Computed values

compound, space group, case, functional, remark, average volume per atom [Å³/atom], lab value
Al4 Co3 Rh1, #229, -, r²SCAN, -, 11.8, -
Cd5Zn2Se2Te5, R3m, +1.6% uniaxial strain along [0001], GGA-PBEsol, -, 30.9, -
O6 Ru2 V1, #136, -, PET-OMat-S (machine-learned potential), doubtful: it relaxed to a cell whose proportions differ from the given one's by over 8%, 10.6, -
chalcopyrite CuBS2, -, (100)-plane biaxial strain: -1.6%, r²SCAN, -, 13.8, -
NiAs-type IrSn, P63/mmc, -1.5% biaxial strain in the (11-20) plane, GGA-PBEsol, -, 18.9, unstrained IrSn (P63/mmc): volume 19.05 Å³/atom (diffraction)
Al15 La3 O37 Ti5, #9, -, GGA-PBEsol, -, 10.4, "volume 9.93 Å³/atom (293 K, diffraction)"
B1 Pd3 Sc1, #221, -, PET-OMat-S (machine-learned potential), -, 15.1, -
Al2 Ga1 In3 N6, #6, "Pm ordering, 50% unlike pairs", GGA-PBEsol, -, 12.9, -